DFT results

[DFT (PBEsol)] Ba4P2ClBr [P2/m]: VRH shear modulus G = 16.64 GPa, Young's modulus E in the Hill approximation = 42.20 GPa, Poisson's ratio (Hill) = 0.268, polycrystalline P-wave velocity = 3.490 km/s, shear sound speed (polycrystalline) = 1.964 km/s
[rVV10] zinc bromide [P-3m1]: lowest zone-center optical phonon frequency (negative if imaginary) = 71.03 cm^-1
[r²SCAN+rVV10] SnSeS4 [P2/m]: V/N = 22.2 Å3/atom
[PET-OMAD-S (machine-learned potential)] akimotoite (MgSiO3) [R-3], +4.5% uniaxial strain along [0001]: V/N = 9.2 Å3/atom; vs measured: unstrained MgSiO3 (R-3): volume = 8.75 Å³/atom (diffraction)